DFT results

Q: What does r²SCAN give for NaGdCd₁₀O₈S₄ (space group P1)?
A: The theoretical band gap is 0.70 eV.

Task: estimate the r²SCAN, against HSE06's band edges result for H in an interstitial position in Be₂Si₂SbAs₃ (space group C2).
Answer: depth of the donor charge transition level from the CBM 0.86 eV, acceptor CTL w.r.t. VBM 0.54 eV, deepest defect transition level, from the nearer of the VBM and CBM 0.54 eV and E_f(H_i⁺, E_F = E_VBM) 1.47 eV

Task: estimate the r²SCAN+U (on a learned potential's structures, which DFT didn't relax again where its forces were small, with any size correction from that potential's own relaxations) result for FeSb₂O₄ (space group P4₂/mbc).
Answer: E_m (Cu_i, lowest-barrier path) 0.25 eV

Q: What does B3LYP give for Pt7AuO15F (space group P31)?
A: The theoretical band gap is 0.59 eV.

Q: What does r²SCAN give for KSi₂P₃ (space group P4̄m2)?
A: The cell volume per atom is 21.2 Å^3/atom.
Experiment gives KSi2P3 (C2/c) a volume of 22.44 Å³/atom (296 K, diffraction).

Task: estimate the r²SCAN result for Ba₄La₁₆Ni₂₀Sn₃₇Sb₃ (space group Cm).
Answer: crystallographic density D_x 7.51 g/cm³, E_compound − E_competing phases 26 meV per atom, cohesive energy E_c 4.33 eV/atom and total density of states (TDOS) at E_F 0.46 per eV per atom

Q: What does r²SCAN give for the strontium tantalum fluoride SrTaF₇ (space group P2₁/m)?
A: The E_compound − E_competing phases is -102 meV per atom.

Q: What does r²SCAN give for the gadolinium yttrium oxide Gd₃YO₆ (space group R3̄)?
A: The incompressibility is 142 GPa.

Task: estimate the r²SCAN+rVV10 result for Ge2SbTe4 (space group R-3m).
Answer: magnetic moment 0.00 μB per atom

Q: What does r²SCAN+rVV10 give for KBiWMoO₈ (space group C2)?
A: The formation energy is -2.13 eV/atom.

Task: estimate the r²SCAN result for LaPd4As2 (space group P42/mnm).
Answer: cell volume per atom 17.9 Å^3/atom

Q: What does r²SCAN give for Co7Pt3 (space group C2/m)?
A: The magnetic moment is 1.50 μB per atom.

Q: What does r²SCAN give for the barium scandium sulfide BaSc₂₄S₂₅ (space group I4/m)?
A: The formation energy is -2.08 eV/atom.

Q: What does r²SCAN+rVV10 give for Pr2Si2C9 (space group P6/mmm) (remark: 4f moments left out)?
A: The magnetic moment is 0.00 μB per atom.

Q: What does r²SCAN give for the potassium lutetium oxide KLuO₂ (space group R3̄m)?
A: The formation energy is -3.02 eV/atom.

Q: What does r²SCAN+rVV10 give for AgNb2F12 (space group P-1)?
A: The cell volume per atom is 13.7 Å^3/atom.